First-principles data

SnSiF6 (space group No. 143) was studied in r²SCAN, where its magnetization M equals 0.00 Bohr magnetons per atom.

ε-FeO(OH) (space group No. 31) was studied in r2SCAN+rVV10, where its atomic volume equals 8.2 Å^3/atom. Measurements on it find a volume of 8.19 Å³/atom (diffraction).

Within r2SCAN+rVV10, averaged at 300 K, Ag2HgSiSe4 (space group No. 7) is found to have an average effective mass of holes of 0.78 m₀.

Within GGA-PBE, lutetium platinum boride (LuPtB) (space group No. 62) is found to have a magnetization M of 0.00 Bohr magnetons per atom.

Within r²SCAN, CaGa2SiO6 (space group No. 5) is found to have a conduction-band density of states effective mass of 0.39 m₀, an effective electron mass m_n* in the direction of lowest mass of 0.37 m₀, an electron effective mass in the heaviest direction of 0.41 m₀, an energy separation to the next conduction band at the CBM of 3.07 eV, a hole density-of-states effective mass of 5.59 m₀ and a lowest hole effective mass in any crystal direction of 4.19 m₀.

gadolinium manganese osmium hydride (GdMnOsH6) (space group No. 216) was studied in r²SCAN, where its maximum local magnetic moment equals 6.99 μ_B, its saturation magnetization equals 0.42 T, its absolute spin polarisation at the Fermi level equals 98 % and its E(lowest non-FM order) − E(FM) equals -51 meV per magnetic atom.

Rb2InAlAs4 (space group P42/m) was studied in r2SCAN+rVV10, where its magnetization M equals 0.00 Bohr magnetons per atom.

Within r²SCAN, NaYIr4 intermetallic (space group No. 216) is found to have an E_f of -0.43 eV/atom.

Within r²SCAN, strontium gold oxide (Sr3Au2O6) (space group No. 38) is found to have an E_f of -1.84 eV/atom.

Within r²SCAN, lithium yttrium ruthenium hydride (LiYRuH6) (space group No. 216) is found to have a magnetization M of 0.00 Bohr magnetons per atom.

NbS2ICl (space group C2/m) was studied in r2SCAN, of the electrons alone, where its Δn equals 0.451 and its index of refraction equals 2.461.

sodium vanadium tungsten oxide (NaVWO6) (space group No. 9) was studied in r²SCAN, where its ρ equals 4.56 g/cc, its decomposition energy (negative if stable) equals 58 meV atom⁻¹ and its energy of cohesion equals 5.78 eV/atom.

Cs6AgPb8 intermetallic (space group No. 148) was studied in r2SCAN+rVV10, where its current spin polarisation (positive for majority spin) equals 0.0 %, its root mean square Fermi velocity equals 2.28 10⁵ m/s, its ω_p,min over all directions equals 0.35 eV, its ρλ equals 59.6 10⁻¹⁶ Ω m², its ρ_0λ along the optimal transport axis equals 21.2 10⁻¹⁶ Ω m² and its ρ × λ (worst-case axis) equals 648.1 10⁻¹⁶ Ω m².

RbK2CoF6 (space group R-3m) was studied in r2SCAN+U, where its atomic volume equals 18.7 Å^3/atom.

Li7Pb2 (space group P-3m1) was studied in r²SCAN, where its ρ equals 4.63 g/cc, its decomposition energy (negative if stable) equals -7 meV atom⁻¹, its energy of cohesion equals 2.23 eV/atom and its Fermi-level density of states equals 0.22 per eV per atom. Experimentally, Li7Pb2 (hexagonal, P321) has a density of 4.53 g/cm³ (helium displacement densitometer).

Ti3NbGa2 (space group P-3m1) was studied in r²SCAN, where its theoretical band gap equals 0.00 eV.

lithium yttrium nitride (Li3YN2) (space group No. 164) was studied in r²SCAN, where its atomic volume equals 9.8 Å^3/atom.

Within r²SCAN, LiBF4 (space group No. 88) is found to have a high-frequency dielectric constant ε_∞ of 1.78, a lowest optical phonon frequency of 59 1/cm, a wavenumber of the highest vibrational mode at the Brillouin zone center with TO–LO splitting of 1174 1/cm and a Li vibrational wavenumber (in phase with its own images) of 376 1/cm.

AgAlSnTe4 (space group I-4) was studied in r2SCAN+rVV10, where its E_f equals -0.30 eV/atom.

Within HSE, SrZnGe2O6 (space group No. 8) is found to have a theoretical band gap of 4.97 eV.

Within r²SCAN, LiTiNi2 (space group Fm-3m) is found to have a width of the hyperbolic energy window of 0.00 eV, a C*_ab of 7, a L* of 76, a red–green coordinate a* of 1, a b* (yellowness/blueness) of -6 and a minimum ħω_p over polarizations of 5.85 eV.

Within r²SCAN, potassium beryllium oxide (K2Be2O3) (space group No. 2) is found to have a magnetization M of 0.00 Bohr magnetons per atom.

AgIn2 intermetallic (space group No. 164) was studied in GGA-PBEsol, where its magnetization M equals 0.00 Bohr magnetons per atom.

L21 Cu2HfAl was studied in phonons alone in PBEsol, at 300 K, where its electron mean free path at room temperature equals 8.8 nm.

NiSiP (space group No. 14) was studied in r²SCAN, where its magnetization M equals 0.00 Bohr magnetons per atom.

Within HSE, Li5SbS4 (space group No. 36) is found to have a theoretical band gap of 2.00 eV.

Within r²SCAN, cesium bismuth oxide (CsBiO2) (space group No. 15) is found to have a m_h* along the heaviest direction of 12.628 m₀ and an energy separation between the highest and second-highest valence bands at the VBM k-point of 0.85 eV.

BaEr2Si3O10 (space group No. 11) was studied in r2SCAN, of the electrons alone, at long wavelengths, where its index of refraction equals 1.747 and its Δn equals 0.026.

Bi3SICl2 (space group No. 12) was studied in HSE, where its theoretical band gap equals 0.95 eV.

Within HSE, sulvanite-type Cu3TaS4 (space group P-43m) is found to have a theoretical direct gap E_g^dir of 3.47 eV, a ρ of 4.79 g/cc and a decomposition energy (negative if stable) of -88 meV atom⁻¹.

RbNbWO6 (space group Imma) was studied in HSE, where its theoretical band gap equals 4.09 eV.

Within PBEsol, from the Fermi surface, niobium platinum germanide (NbPtGe) (space group No. 62) is found to have an average plasma frequency ω_p of 2.52 eV.